DFT results

r2SCAN+D3(BJ) predicts that distrontium nitride (R-3m, #166) has a calculated band gap of 0.00 eV. GGA-PBEsol gives tetragonal strontium tin oxide (I4/mcm, #140) a calculated band gap of 1.81 eV. Experiment gives SrSnO3 (orthorhombic, Pnma) an optical gap of 3.88 eV (powder, UV-Vis reflectance). GGA-PBEsol predicts that a (001)-oriented AlGaInN3 surface (P21, #4) (slab thickness = 9.8 Å) has a calculated band gap of 1.60 eV. SCAN gives Sr3As4 (Fdd2, #43) a calculated band gap of 0.84 eV. GGA-PBE gives ordered Mg0.25Hg0.75S (P3m1, #156) (remark: doubtful: the gap is so narrow that the bands may be crossed or inverted) a calculated band gap of 0.09 eV. GGA-PBEsol gives Cd2SeTe (P3m1) a calculated band gap of 0.15 eV. DFT-LDA predicts that a (001)-oriented Al2Cu3 surface (C2/m, #12) (slab thickness = 5.2 Å) has a calculated band gap of 0.00 eV. Experiment gives bulk Al2Cu3 (δ) a band gap of 0 eV (metallic, no gap). DFT-LDA predicts that the (100) surface of SiGe5 (I-4m2) (4.0 Å film, hydrogen-capped) has a calculated band gap of 2.11 eV. GGA-PBEsol predicts that Al2YLaO6 (I-42m, #121) has a calculated band gap of 3.62 eV. PBE+D4 predicts that Al2CuAg (Imm2, #44) has a calculated band gap of 0.00 eV. DFT-LDA gives a sheet of 3R-MoSe2 (R3m) (2 layers) a calculated band gap of 1.16 eV. As measured, MoSe2 (3-layer polytype, R3m) has an optical gap of 1.4 eV (nanostructure, 2 layers, 4 K, photoluminescence). r2SCAN+D4 gives a (110)-oriented beryllium telluride surface (F-43m, #216) (slab thickness = 13.9 Å) a calculated band gap of 1.94 eV. Measurements on bulk BeTe (F-43m) find a band gap of 2.8 eV. GGA-PBEsol gives a (010)-oriented orthorhombic tritantalum pentanitride surface (slab thickness = 10.2 Å) a calculated band gap of 1.28 eV. HSE06@PBE predicts that a two-dimensional structure of boron nitride (P-6m2, #187) (1L) has a calculated band gap of 5.64 eV. Experimentally, BN (P-6m2) has an optical gap of 5.83 eV (film, 1 layer, UV-vis absorption). PW91 gives ordered Sc0.5In0.5N (P3m1, #156) a calculated band gap of 1.51 eV. DFT-LDA predicts that a film with its surfaces parallel to the (111) planes of IrSi2 (~10 Å thick, outermost Si replaced by Al) has a calculated band gap of 0.00 eV. HSEsol gives GaAlGeO5 (Pc) a calculated band gap of 4.60 eV. WC predicts that the (001) surface of TaMo2 (Cmcm) (9.0 Å film) has a calculated band gap of 0.00 eV. HSE06@PBE gives a sheet of Sn3PtSe8 (C2/m) (2 layers) a calculated band gap of 1.30 eV. HSE06@PBE predicts that NaSb (P21/c) has a calculated band gap of 0.79 eV. Measurements on NaSb (P21/c) find a band gap of 0.82 eV. PBE0 gives Cs3TeH (Pm-3m) a calculated band gap of 3.86 eV. GGA-PBEsol gives a (001)-oriented CoFe2O3 surface (I4/mmm, #139) (slab thickness = 19.0 Å) a calculated band gap of 0.00 eV. DFT-LDA gives a two-dimensional structure of WSTe (P63mc, #186) (1L) a calculated band gap of 1.33 eV. r2SCAN meta-GGA predicts that a (111)-oriented elemental barium surface (Fm-3m, #225) (slab thickness = 10.7 Å) has a calculated band gap of 0.00 eV. In experiments on bulk Ba (Im-3m), the band gap is 0 eV (a metal, no gap). GGA-PBE gives caesium dihydrogen arsenate (P21/m, #11) a calculated band gap of 3.79 eV. r2SCAN meta-GGA gives ordered Ba0.5Sr0.5Hf0.5Ti0.5O3 (F-43m, #216) a calculated band gap of 2.91 eV. r2SCAN meta-GGA gives a (110)-oriented CsCl-type CoTi surface (slab thickness = 4.2 Å) (remark: doubtful) a calculated band gap of 0.00 eV. In experiments on bulk CoTi (Pm-3m), the band gap is 0 eV (a metal, no gap). GGA-PBE predicts that a (10-10)-oriented gallium mononitride surface (slab thickness = 5.6 Å) has a calculated band gap of 1.80 eV. Experiment gives bulk GaN (hexagonal, P63mc) a band gap of 3.44 eV (298 K). HSE06 hybrid DFT gives ordered Sc0.6In0.2Al0.2N (Imm2, #44) a calculated band gap of 1.96 eV. PBEsol+D3 predicts that the (100) surface of Mg2SnO4 (Pbam) (5.2 Å film) has a calculated band gap of 2.06 eV. HSE06 hybrid DFT gives the (001) surface of GeSiN2O (P21) (19.2 Å film) a calculated band gap of 4.28 eV. vdW-DF-cx predicts that cadmium(II) telluride has a calculated band gap of 0.67 eV. When it is measured, the band gap is 1.47 eV (zinc blende, 298 K).